ωB97X run on ZnSiN2 in R3m finished: computed lowest direct bandgap = 7.298 eV
DFT-HSE06 run on orthorhombic Y-Zn-Al compound Y₂ZnAl in Amm2 finished: formation enthalpy = -0.43 eV per atom
DFT-r2SCAN run on face-centered cubic Al, shear strain of +1.12% between the [001] and [110] directions finished: density of states within about 0.2 eV of the Fermi energy = 0.350 states/eV per atom, mean Fermi speed = 15.38 10⁵ m/s, intraband plasma frequency ωp (isotropic average) = 12.37 eV, directionally averaged resistivity–mean free path product = 5.326 10⁻¹⁶ Ω m², E_strain = 0.487 meV per atom, shear stress σs = 0.603 GPa; vs experiment: unstrained Al (Fm-3m): plasma energy 14.8 eV, product of resistivity and mean free path 7.6 10⁻¹⁶ Ω m² (single crystal, by Fuchs' model, residual resistivity against thickness)
DFT-HSE06 run on hexagonal Y-Pt-Al compound YPt₂Al₃ in P6/mmm finished: density of states within about 0.2 eV of the Fermi energy = 0.372 states/eV per atom, modulus of rigidity (Hill average) = 79.87 GPa, E_VRH = 201.2 GPa, elastic stiffness c11 = 220.6 GPa, elastic stiffness c12 = 79.61 GPa, elastic stiffness c13 = 87.73 GPa
DFT-r2SCAN run on tetragonal W-Ag compound WAg₈ in I4/mmm finished: formation enthalpy = 0.35 eV per atom
PET-OMAD-S (machine-learned potential) run on tetragonal palladium selenide Pd₄Se in P-42₁c, uniaxially strained by +1.2% along [001] finished: average volume per atom = 15.4 Å^3/atom
PET-OMat-S+D3(BJ) (machine-learned potential) run on rhombohedral CaAgTeI in R-3m finished: bulk modulus = 25 GPa
r2SCAN+SOC run on tetragonal La-Y-Au-Ag compound La₅YAu₄Ag₂ in I4mm finished: average volume per atom = 26.4 Å^3/atom